| Crystal | Symmetry | System | observed | Functional | Remark | Result |
|---|---|---|---|---|---|---|
| monoclinic PdPt3O3Te | No. 6 | - | - | r²SCAN | - | formation energy per atom -0.2 eV/atom |
| rhombohedral BePdF6 | No. 148 | -3.6% biaxial strain in the (0001) plane | - | WC | - | directional harmonic mean hole mass ⟨1/mh*⟩⁻¹ 3.317 m0 |
| In3AlP2As2 | Cm | +2% biaxial strain in the (001) plane | - | GW (G₀W₀@PBE) | - | calculated smallest direct gap 0.976 eV |
| hexagonal Nd2NiSi3 | No. 187 | - | - | PW91 | - | total magnetic moment per atom 1.1 μ_B/atom |
| orthorhombic NiGe | No. 62 | +3.38% shear strain between [001] and [010] | - | PBE | - | calculated VBM–CBM gap 0.0 eV |
| tetragonal Ba2FeNbO6 | No. 123 | - | - | PBEsol | not the ground state | unit cell dimension a 3.991 Å; c-axis length 8.242 Å; density 6.569 g/cm³; average nearest-neighbor distance 2.135 Å; shortest center-to-vertex distance in the Fe coordination polyhedron 1.996 Å; maximum first-shell bond length around iron 2.165 Å |
| cubic CaF2 | - | +3% uniaxial strain along [001] | unstrained CaF2 (Fm-3m): band gap = 12.5 eV | GW (G₀W₀@PBE) | - | calculated VBM–CBM gap 10.5 eV |
| monoclinic ordered MgGe0.5Si0.5N2 | No. 4 | - | - | PBEsol | - | average volume per atom 11 Å3/atom |
| calcite-type GaBO3 | - | - | - | PBEsol | - | bulk modulus 202 GPa |
| NiAs-type AlP | P63/mmc | - | - | PBEsol | - | D(E) averaged from about 0.2 eV below to about 0.2 eV above EF 0.168 states/eV per atom; average electron speed at the Fermi level 5.828 10⁵ m/s |
| tetragonal SrSnZr2O6 | No. 123 | - | - | PBE | - | formation energy per atom -2.8 eV/atom |
| ordered WSe1.5Te0.5 | - | 2D slab, +3% uniaxial strain in its plane, at right angles to a shortest lattice vector | - | HSE06@PBE | - | calculated smallest direct gap 1.921 eV |
| rhombohedral ordered InP0.75As0.25 | No. 160 | - | - | PBEsol | - | formation energy per atom -0.2 eV/atom |
| tetragonal HfTi2O6 | No. 139 | - | - | MACE-MPA-0+D3(BJ) (machine-learned potential) | - | formation energy per atom -3.2 eV/atom |
| tetragonal TiNb4Ru5 | No. 123 | - | - | WC | - | D(E) averaged from about 0.2 eV below to about 0.2 eV above EF 1.049 states/eV per atom |
| tetragonal LiPt2InF8 | No. 97 | - | - | MACE-MPA-0 (machine-learned potential) | - | average volume per atom 13 Å3/atom |
| Hf2ZrS6 | C2/m | +3% biaxial strain in the (001) plane | - | PBE+D3(BJ) | - | directional harmonic mean hole mass ⟨1/mh*⟩⁻¹ 0.685 m0; strain-induced change in total energy 18.69 meV atom⁻¹; average in-plane stress (tensile positive) 4.492 GPa |
| monoclinic Na2Ti7V2O19 | No. 12 | - | - | PBE+U | - | formation energy per atom -3.1 eV/atom |
| tetragonal VNi3 | No. 139 | on the lattice of VPd3 | - | LDA | - | total magnetic moment per atom 0.0 μ_B/atom |
| tetragonal Sr2NbTiO6 | No. 123 | -1% uniaxial strain along [001] | - | PET-OMAD-S (machine-learned potential) | - | strain-induced change in total energy 1.298 meV atom⁻¹; σ_uniaxial (tensile > 0) -3.343 GPa |
| hexagonal SiO2 | No. 180 | - | volume = 13.23 Å³/atom (diffraction) | PBEsol | - | average volume per atom 14 Å3/atom |
| GeSiO4 | Pmma | - | - | PBE+D3 | doubtful: it includes the strain energy of another functional's geometry | formation energy per atom -2.0 eV/atom |
| cubic Cr4CN3 | No. 221 | - | - | PBEsol | not the ground state | formation energy per atom -0.4 eV/atom |
| tetragonal ThOS | No. 129 | - | - | PBEsol | - | elastic constant C33 201.0 GPa; elastic constant C44 69.53 GPa; Poisson's ratio (Voigt–Reuss–Hill average) 0.294; polycrystalline P-wave velocity 5.182 km/s; polycrystalline shear wave velocity 2.797 km/s; Debye temperature ΘD from the average sound velocity 359.5 K |